Computed values

HfAg2S2Se (C2/m, monoclinic), uniaxially strained by -2% along [010] by mTASK → calculated lowest direct band-gap energy E_dir 1.912 eV
CaMgTeSO8 (P3m1) by DD-r2SCANH → calculated lowest direct band-gap energy E_dir 6.827 eV
ZrHf2GeO8 (C2/m, monoclinic) by evGW0@r2SCAN → calculated lowest direct band-gap energy E_dir 4.450 eV
NaSbSe2 (R-3m) by MVS → calculated lowest direct band-gap energy E_dir 1.569 eV [experiment: NaSbSe2 (Fm-3m): band gap 1.3 eV (298 K, approximate)]
AlIn4P2Sb3 (Imm2, orthorhombic) by r2SCAN → calculated lowest direct band-gap energy E_dir 0.356 eV
SiS2 (C2/c) by HSE06 → calculated lowest direct band-gap energy E_dir 2.883 eV
C2N2S (Cmce) by DSH → calculated lowest direct band-gap energy E_dir 7.585 eV
TaYN2O (Pmc2_1, orthorhombic) by LDA → calculated lowest direct band-gap energy E_dir 2.571 eV [experiment: TaYN2O (alloy, Pnma): band gap 2.1 eV (diffuse reflectance)]
AgC5N6H3 (P2_1/c, monoclinic), uniaxially strained by +1.2% along [001] by r2SCAN → calculated lowest direct band-gap energy E_dir 1.984 eV
Cu2RuO2F4 (C2/m, monoclinic) by HSE06 → calculated lowest direct band-gap energy E_dir 1.561 eV, median optical transition energy 2.137 eV
AuAgK2Se2 (C2/m, monoclinic) by EV93 → calculated lowest direct band-gap energy E_dir 2.625 eV
K4NiPdTe4 (C2/m) by GW (G₀W₀@r2SCAN) → calculated lowest direct band-gap energy E_dir 1.222 eV
C2H3N5O2 (P2_12_12_1, orthorhombic) by r2SCAN+D3(BJ) → calculated lowest direct band-gap energy E_dir 3.897 eV
PbZnSeTe (P3m1, trigonal) by PBEsol+D3(BJ) → calculated lowest direct band-gap energy E_dir 0.740 eV
AuSrO2 (C2/m, monoclinic), -1.5% [010] uniaxial strain, lateral dimensions fixed by r2SCAN0 → calculated lowest direct band-gap energy E_dir 4.002 eV
stannite CdCu2GeTe4 by B1WC → calculated lowest direct band-gap energy E_dir 0.669 eV
ZnBa2F6 (I4/mmm, tetragonal), ε_biax = -3% in the (110) plane, all other strains zero by HSE06 → calculated lowest direct band-gap energy E_dir 8.141 eV, E(ε) − E(0) 13.98 meV atom⁻¹, avg. in-plane stress (+ = tension) -4.673 GPa
CaSrBa2S4 (P2/m, monoclinic) by LDA → calculated lowest direct band-gap energy E_dir 1.976 eV
B2 BaO by B1WC → calculated lowest direct band-gap energy E_dir 3.063 eV [experiment: BaO (NaCl type, Fm-3m): smallest direct gap 3.98 eV (single crystal, 2 K, direct gap at X point)]
SnAsS3 (R-3, rhombohedral), with the lattice vectors of SnPS3 by r2SCAN-L → calculated lowest direct band-gap energy E_dir 1.006 eV
Bi2PbTe2Se2 (P2/m, monoclinic), uniaxially strained by -3% along [100] by N12-SX → calculated lowest direct band-gap energy E_dir 0.732 eV
TiAlAgO4 (I-4, tetragonal) by HSE06 → calculated lowest direct band-gap energy E_dir 2.818 eV
Ga6InSb7 (R3, rhombohedral) by revTPSS (remark: doubtful: the gap is so narrow that the bands may be crossed or inverted) → calculated lowest direct band-gap energy E_dir 0.058 eV
BiBr2I (C2/m, monoclinic) by DD-RSH-CAM → calculated lowest direct band-gap energy E_dir 3.868 eV
C4H8I4Sn (P-42_1c, tetragonal), at a pressure of 3 GPa by DD-RSH-CAM → calculated lowest direct band-gap energy E_dir 5.096 eV
rhombohedral BaBiO3 (R-3) by r2SCAN+D4 → calculated lowest direct band-gap energy E_dir 1.486 eV
Li4CaSb2 (R-3m, rhombohedral) by LDA → calculated lowest direct band-gap energy E_dir 1.608 eV
Li2SiSe2S (Cmc21) by RS-DDH → calculated lowest direct band-gap energy E_dir 3.920 eV
InF3 (R-3c), +1.5% biaxial strain in the (0001) plane, other dimensions held by optB88-vdW → calculated lowest direct band-gap energy E_dir 3.864 eV [experiment: unstrained InF3 (R-3c): band gap 8.2 eV]
InScB2O6 (R-3, rhombohedral) by AK13 → calculated lowest direct band-gap energy E_dir 5.059 eV
Si13C (Imm2), at 5 GPa by HSE06 → calculated lowest direct band-gap energy E_dir 0.302 eV
C4H5IN2O (P-1, triclinic), at a pressure of 8 GPa by PBE0-1/3 → calculated lowest direct band-gap energy E_dir 5.694 eV